Computed values

tetragonal Se5SnZn4 [I4/mmm] was studied in PBEsol, where its B0 equals 71 GPa.

triclinic CsK3Rb2S2Se3Te [P1] was studied in PBEsol, where its longitudinal acoustic velocity (polycrystalline average) equals 2.783 km/s, its shear sound speed (polycrystalline) equals 1.465 km/s and its Debye temperature from elastic wave velocities equals 147.0 K.

Within PBEsol, cubic AlZn3 [Pm-3m] is found to have a density of states within about 0.4 eV of the Fermi energy of 0.310 states/eV per atom and a highest Γ-point phonon frequency of the simulation cell of 243.8 1/cm.

monoclinic C6La2Rh3Y [C2] was studied in SG4, where its density of states within about 0.4 eV of the Fermi energy equals 0.216 states/eV per atom.

ZrRuNiZn [Pmmm] was studied in PBEsol+DMFT, where its calculated energy band gap equals 0.00 eV.

orthorhombic BaISe [Immm] was studied in PBEsol (remark: doubtful), where its reciprocal of the direction-averaged inverse hole effective mass equals 1.876 m_0.

anatase HfO2 (-2% uniaxial strain parallel to [001]) was studied in LDA, where its calculated energy band gap equals 4.10 eV. Measurements on unstrained HfO2 (monoclinic, P21/c) find a band gap of 5.8 eV.

Ca2CoO3 [Immm] was studied in CHGNet 0.3.0 (machine-learned potential) (remark: without LO-TO splitting), where its maximum zone-center phonon frequency (no LO-TO splitting) equals 486 1/cm.

CdSc3Ag2 [P4/mmm] was studied in r2SCAN (remark: without LO-TO splitting), where its maximum zone-center phonon frequency (no LO-TO splitting) equals 215 1/cm.

orthorhombic ordered CaSe0.25Te0.75 [Cmmm] was studied in r2SCAN, where its unit-cell edge length a equals 8.878 Å, its lattice constant b equals 12.54 Å, its lattice parameter c equals 4.433 Å, its mass per unit volume equals 4.184 g/cm3 and its average nearest-neighbor distance equals 3.101 Å.

Within HSE06, TlGa3Te4S4 [P1] is found to have a heat of formation of -0.08 eV/atom.

AuB [P-3m1] was studied in LDA, where its cell volume per atom equals 12.1 Å^3/atom.

monoclinic O8Sc4Sn [C2/m] was studied in PBEsol, where its wavenumber of the lowest-lying optical phonon at the Brillouin zone centre (negative if imaginary) equals 101.6 1/cm, its ε∞ (isotropic average) equals 4.142 and its polarization-averaged long-wavelength refractive index equals 2.035.

cubic CdF6Na2 [Fm-3m] was studied in LDA, where its cell volume per atom equals 12.5 Å^3/atom.

Within HSE06, orthorhombic F7RbSc2 [Cmmm] is found to have a calculated minimum direct band gap of 8.315 eV.

Within PBEsol, orthorhombic AgW5 [Cmmm] ((001) in-plane biaxial strain of +2%, no out-of-plane cell relaxation) is found to have a wavenumber of the lowest-lying optical phonon at the Brillouin zone centre (negative if imaginary) of -55.13 1/cm.

Within PBEsol, wurtzite ZnTe [P63mc] (+1% biaxial strain in the (11-20) plane) is found to have a cell volume per atom of 28.3 Å^3/atom. As measured, unstrained ZnTe (P63mc) has a volume of 27.59 Å³/atom (diffraction).

La2FeAlO6 [I4/m] was studied in r2SCAN (remark: not the ground state; doubtful: two programs disagree under PBEsol), where its net magnetization equals 0.50 μ_B/atom.

tetragonal IrMo2Ni [I4/mmm] was studied in HISS+SOC, where its calculated energy band gap equals 0.00 eV.

tetragonal TiZnZr2 [P4/mmm] was studied in PET-MAD-S 1.6 (machine-learned potential), where its B0 equals 93 GPa.

rhombohedral MoO6Zn3 [R3] (-2% biaxial strain parallel to (0001)) was studied in MGGAC, where its calculated energy band gap equals 2.13 eV.

Within HISS, rhombohedral Mg2Pb3S3Se2 [R-3m] is found to have a cell volume per atom of 23.9 Å^3/atom.

TiVNi6 [Cmmm] was studied in PBEsol, where its cell volume per atom equals 11.0 Å^3/atom.

tetragonal MnRh2Ta [P4/mmm] was studied in PBEsol, where its cell volume per atom equals 13.9 Å^3/atom.